Simulation summary

## TiOF2 [P4/mmm], at 3 GPa
GW (G₀W₀@LDA) results
remark: doubtful: the step to a band edge, which was taken from another method's bands, may not hold here
theoretical band gap: 4.2 eV
experiment: TiOF2 (cubic, Pm-3m) at ambient pressure: band gap 2.97 eV (powder, UV-Vis diffuse reflectance)

## trigonal AlB2P2Sb [#156], at 2.5 GPa
HSE06@PBE results
theoretical band gap: 1.0 eV

## rhombohedral Hg2SSe [#160]
PBE+D3(BJ) results
theoretical band gap: 0.0 eV

## YScIn4N6 [Cm]
PBEsol0 results
theoretical band gap: 3.0 eV

## BaPbZrSnO6 [Pmm2]
PBE results
theoretical band gap: 2.5 eV

## hexagonal BaSi2 [#191], at 2 GPa
PW91+SOC results
theoretical band gap: 0.0 eV
experiment: BaSi2 (orthorhombic BaSi2 type, Pnma) at ambient pressure: band gap 1.3 eV (300 K, indirect)

## rock salt MgSe, -0.75% uniaxial strain along [110]
PBEsol results
theoretical band gap: 1.5 eV
experiment: unstrained MgSe (zincblende, F-43m): band gap 4.0 eV

## orthorhombic Al2TlKF8 [#65], +2% biaxial strain in the (001) plane
PBEsol results
theoretical band gap: 5.0 eV

## hexagonal B2NAs [#187]
vdW-DF-C09 results
theoretical band gap: 0.0 eV

## PbAl2HfO6 [P4/mmm], at 2 GPa
RPBE results
theoretical band gap: 2.2 eV

## M'-LuTaO4 [P2/c]
HSE06@PBE results
theoretical band gap: 6.0 eV

## NaBO2 [P21/c]
HSE06 results
theoretical band gap: 6.0 eV